DFT (PBEsol) predicts that AlSiCN [P3m1] has a lowest optical phonon at the zone centre (negative if imaginary) of 242.0 cm⁻¹, a mean lattice thermal conductivity at 300 K of 285.1 W/(m K), a lattice thermal conductivity across the c axis at 300 K of 317.1 W/(m K), a lattice thermal conductivity along the c axis at 300 K of 221.0 W/(m K) and a mean lattice thermal conductivity at 300 K with a single isotope of each element of 293.9 W/(m K).

HISS predicts that YNiAuZn [R3m] has a volume of 18.4 Å³ per atom.

DFT (PBEsol) predicts that hexagonal CoGeTi [P6₃/mmc] has a volume of 13.0 Å³ per atom.

DFT (r2SCAN) predicts that trigonal ordered Si₀.₅Ge₀.₃₇₅Sn₀.₁₂₅ [P3m1] has a lattice constant a of 3.996 Å, a lattice constant c of 13.18 Å, a density of 4.092 g/cm³ and a mean distance to the nearest neighbour of 2.416 Å.

DFT-LDA predicts that orthorhombic Al₅P₃Se₃ [Pmm2] (remark: doubtful) has a mean electron effective mass of 0.37 electron masses.

MACE-MPA-0 (machine-learned potential) predicts that Ag2CoSn [P63/mmc] (remark: without LO-TO splitting) has a highest zone-center phonon frequency of 190 cm⁻¹.

r2SCAN-L gives orthorhombic ordered Sn₀.₅Ge₀.₂₅Si₀.₂₅ [Pmm2] (ε_biax = -0.75% in the (001) plane) a calculated band gap of 0.00 eV.

HISS gives TiIrAl5 [P4/mmm] a calculated band gap of 0.00 eV.

AM05 predicts that Ga2AlN3 [C2221] has a calculated smallest direct gap of 2.554 eV. As measured, Ga2AlN3 (alloy, P63mc) has a band gap of 4.09 eV (film, photoluminescence peak).

BEEF-vdW gives cubic LiPbPdY [F4̄3m] a bulk modulus of 68 GPa.

HISS predicts that tetragonal PdZr₈ [I4/mmm] (same cell size and shape as Ta₈Pd) has a calculated band gap of 0.00 eV.

DFT (r2SCAN) predicts that HfAl2Mn3 [P4/mmm] has a lattice constant a of 3.109 Å, a lattice constant c of 9.560 Å, a density of 7.139 g/cm³, a mean distance to the nearest neighbour of 2.675 Å, a shortest distance from Hf to its first shell of neighbours of 2.864 Å and a longest distance from Hf to its first shell of neighbours of 3.281 Å.

DFT (PBEsol) gives tetragonal BaCa₂CuLa [P4/mmm] a lowest optical phonon at the zone centre (negative if imaginary) of 27.62 cm⁻¹.

hybrid DFT (HSE06) gives SnMoGe2 [Pmc21] a formation energy of 0.34 eV per atom.

optB86b-vdW predicts that hexagonal GeHfPd [P6₃mc] has a calculated band gap of 0.00 eV.

DFT (r2SCAN) gives rhombohedral BrCaNSr [R3̄m] (same cell size and shape as SrCaNI) (remark: without LO-TO splitting) a highest zone-center phonon frequency of 434 cm⁻¹.

AM05 predicts that monoclinic Cu₃GaO₆Y₂ [C2/m] has a mean electron effective mass of 0.67 electron masses.

DFT (r2SCAN) predicts that trigonal S₃Sr₂Y [P3̄m1] (same cell size and shape as Ca₂YS₃) has a mean distance to the nearest neighbour of 2.785 Å and a mean distance from the Sr site to its 6 nearest neighbours of 2.856 Å.

DFT (r2SCAN) predicts that In3AlBi4 [R3m] (on the lattice of In3AlSb4) has a density of states within about 0.2 eV of the Fermi level of 0.031 states/eV per atom.

MACE-MPA-0 (machine-learned potential) predicts that cubic Cr₂FeMo [Fm3̄m] (remark: not the ground state) has a lowest optical phonon at the zone centre (negative if imaginary) of 168.2 cm⁻¹.

DFT-LDA predicts that cubic GaMn₂W [Fm3̄m] has a net magnetic moment of 0.13 μB per atom.

rVV10 predicts that PdTeO3 [P21/m] (+0.5% biaxial strain in the (001) plane) has a lowest optical phonon at the zone centre (negative if imaginary) of 85.99 cm⁻¹.

PBEsol+SOC gives tetragonal molybdenum dioxide a density of states within about 0.2 eV of the Fermi level of 0.459 states/eV per atom, a largest spin moment on one atom of 1.707 μB and a largest orbital moment on one atom, in size of 0.080 μB.

rSCAN predicts that orthorhombic Ba₂NaSr [Cmmm] (same cell size and shape as Ba₂SrCa) (remark: doubtful) has a mean Fermi velocity of 2.738 10⁵ m/s.

BEEF-vdW predicts that Sc3InO [Pm-3m] (remark: without LO-TO splitting) has a highest zone-center phonon frequency of 434 cm⁻¹.

hybrid DFT (HSE06) gives Ca2Au2AsBi [P3m1] (remark: without LO-TO splitting) a highest zone-center phonon frequency of 200 cm⁻¹.

DFT-LDA gives monoclinic Cl₆HgMgZn [Cm] (remark: doubtful) a hole mass (harmonic mean over directions) of 1.186 m_e.

PET-OMat-S (machine-learned potential) gives orthorhombic Ba₄Br₅P [Immm] an elastic Debye temperature of 147.6 K.

DFT (r2SCAN) predicts that rhombohedral S₃SiZn [R3̄] (remark: without LO-TO splitting) has a highest zone-center phonon frequency of 482 cm⁻¹.

WC gives orthorhombic ordered TaSi₀.₅Ge₀.₅ [Cmmm] (remark: doubtful: it includes the strain energy of another functional's geometry) a formation energy of -0.20 eV per atom.

hybrid DFT (HSE06) predicts that tetragonal PdTa [P4/nmm] (ε_biax = +1.5% in the (001) plane) has a lowest optical phonon at the zone centre (negative if imaginary) of 135.8 cm⁻¹.

MS2 gives monoclinic BiInS [P2₁/m] a density of states within about 0.2 eV of the Fermi level of 0.163 states/eV per atom.